First-principles data

With LDA, we obtain for α-quartz GeO2 in P3221 a theoretical electronic band gap of 3.31 eV. In experiments on it, the band gap is 6.6 eV (hexagonal, quartz type).
With GGA-PBE, we obtain for a (100)-oriented surface of Pt-Ni compound Pt3Ni4 in No. 12 (16.0 Å thin film) a theoretical electronic band gap of 0.00 eV.
Calculations on a (0001)-oriented surface of Li-Hg compound LiHg3 in No. 194 (9.4 Å thin film) with rev-vdW-DF2 yield a theoretical electronic band gap of 0.00 eV. As measured, bulk LiHg3 (DO_19, P63/mmc) has a band gap of 0 eV (a metal, no gap).
With LDA, we obtain for a (101)-oriented surface of Pd-Pb compound PdPb2 in No. 140 (4.5 Å thin film) a theoretical electronic band gap of 0.00 eV. Experimentally, bulk PdPb2 (I4/mcm) has a band gap of 0 eV (a metal, no gap).
Calculations on a (11-20)-oriented surface of PbGeCSi in No. 160 (5.7 Å thin film) with LDA yield a theoretical electronic band gap of 0.00 eV.
Calculations on lithium tantalum niobium oxide (Li2TaNbO6) in No. 146 with PBE0@PBE yield a theoretical electronic band gap of 6.15 eV.
With LDA+U, we obtain for a (100)-oriented surface of Th2S3-type titanium sesquioxide in No. 62 (11.7 Å thin film) a theoretical electronic band gap of 0.00 eV. When bulk Ti2O3 (corundum, R-3c) is measured, the band gap is 0.1 eV (approximate, low-temperature insulating phase).
Calculations on a sheet of CrBr3 in R-3 (2 layers) with HSE yield a theoretical electronic band gap of 2.86 eV. Experiment gives bulk CrBr3 (R-3) an optical gap of 1.48 eV (1.6 K, photoluminescence).
With r2SCAN+rVV10, we obtain for a sheet of Hf3SnSe8 in P-3m1 (1 layer) a theoretical electronic band gap of 0.00 eV.
With WC, we obtain for nickel antimonide (Ni3Sb4) in No. 12 a theoretical electronic band gap of 0.00 eV.
With PBE0@PBE, we obtain for a two-dimensional (2D) nanosheet of 4H-tin(IV) sulfide in No. 186 (2-layer slab) a theoretical electronic band gap of 2.94 eV. In the lab, bulk SnS2 (4-layer polytype, P63mc) shows a band gap of 2.22 eV (optical absorption).
With GGA-PBE, we obtain for a (11-20)-oriented surface of CdZnSSe in No. 156 (6.1 Å thin film) a theoretical electronic band gap of 1.99 eV. When Cd0.5Zn0.5S0.5Se0.5 (wurtzite, P63mc) is measured, the band gap is 2.45 eV (film, 300 K, optical transmission).
With GGA-PBE, we obtain for a (110)-oriented surface of Li-Ag-Cd compound Li2AgCd in No. 216 (11.4 Å thin film) a theoretical electronic band gap of 0.00 eV.
With HSE, we obtain for a (110)-oriented surface of lead tin telluride (PbSnTe2) in No. 123 (6.4 Å thin film) a theoretical electronic band gap of 1.25 eV.
With LDA, we obtain for the Ru-Ti compound RuTi in No. 221 a theoretical electronic band gap of 0.00 eV. In the lab, RuTi (Pm-3m) shows a band gap of 0 eV (B2, a metal, no gap).
Calculations on a (110)-oriented surface of zinc-blende SiGe (H-passivated thin film, t = 7.9 Å) with GGA-PBE yield a theoretical electronic band gap of 1.27 eV. In the lab, Si0.5Ge0.5 (alloy, amorphous) shows an optical gap of 1.45 eV (film, hydrogenated a-Si,Ge:H, about 50 at.% Ge, glow discharge, Tauc plot).